First-principles data

EAM (force field) predicts that Co₃CuNi (space group R3m) (+1.6% uniaxial strain parallel to [0001]) has an elastic strain energy of 2.186 meV per atom and a uniaxial stress (tension positive) of 3.817 GPa.
GGA-PBEsol gives AlGaN₂ (space group P-4m2) a minimum optical phonon frequency ω_min at the Γ point (imaginary modes negative) of 161.0 1/cm, a mean clamped-ion dielectric constant of 5.190, a n_∞ (orientational average) of 2.278 and a Δn (n_e − n_o) of -0.004. Experiment gives Al0.5Ga0.5N (alloy, P63mc) an electronic permittivity of 4.4 (film, in the basal plane, infrared ellipsometry).
r²SCAN gives α-Zr a mean density of states in a window of roughly ±0.2 eV centred on E_F of 0.879 states/eV per atom.
PW91 predicts that a sheet of CoCl2 (-0.75% uniaxial strain along a shortest lattice vector) has an ionization potential (IP) of 6.27 eV.
WC gives L12 Pd3Fe (space group Pm-3m) a theoretical band-gap energy of 0.00 eV. In the lab, it shows a band gap of 0 eV (a metal, no gap).
r²SCAN+D3(BJ) gives C₃Ge₄Si₅ (space group P3m1) a lattice parameter a of 3.640 Å, a c of 17.57 Å, a ρ of 3.845 g/cm3, an average nearest-neighbor distance ⟨d_NN⟩ of 2.090 Å, a minimum first-shell distance around Ge of 1.992 Å and a maximum distance from Ge to its first-shell neighbors of 2.408 Å.
GGA-PBE predicts that Ru (space group Fm-3m) has an elastic tensor component C44 of 241.3 GPa, a Voigt-Reuss-Hill Poisson ratio ν_VRH of 0.251, a longitudinal sound speed in the polycrystalline material of 6.736 km s⁻¹, a polycrystalline transverse sound velocity of 3.886 km s⁻¹ and an elastic-constant Debye temperature T_D of 535.0 K. In experiments on Ru (P63/mmc), the transverse speed of sound is 3668 m/s (polycrystal, 293 K). In experiments on Ru (hcp, P63/mmc), the Poisson's ratio is 0.25 and the longitudinal speed of sound is 6.53 km/s (293 K). In experiments on Ru (hexagonal, P63/mmc), the Debye temperature is 600 K (approximate).
HSEsol gives HfO₆Pb₂Ti (space group P4/mmm) a theoretical band-gap energy of 2.77 eV.
GGA-PBEsol gives HfO₈SiZr₂ (space group C2/m) (-3% uniaxial strain parallel to [100]) a mean clamped-ion dielectric constant of 4.857, a n_∞ (orientational average) of 2.204 and a minimum optical phonon frequency ω_min at the Γ point (imaginary modes negative) of 15.48 1/cm.
GGA-PBEsol gives NiSi₂Ti (space group P4/mmm) a lattice parameter a of 3.771 Å, a c of 3.496 Å, a ρ of 5.436 g/cm3 and an average nearest-neighbor distance ⟨d_NN⟩ of 2.571 Å.
GGA-PBEsol predicts that Bi₄CaMn₂Sr (space group P4mm) (remark: not the ground state) has a magnetization M of 0.99 μ_B/atom.
GGA-PBEsol gives NiCu4 (space group R-3m) (+2.4% shear strain between [1-100] and [0001]) an average nearest-neighbor distance ⟨d_NN⟩ of 2.477 Å, a minimum first-shell distance around Ni of 2.466 Å and a maximum distance from Ni to its first-shell neighbors of 2.501 Å.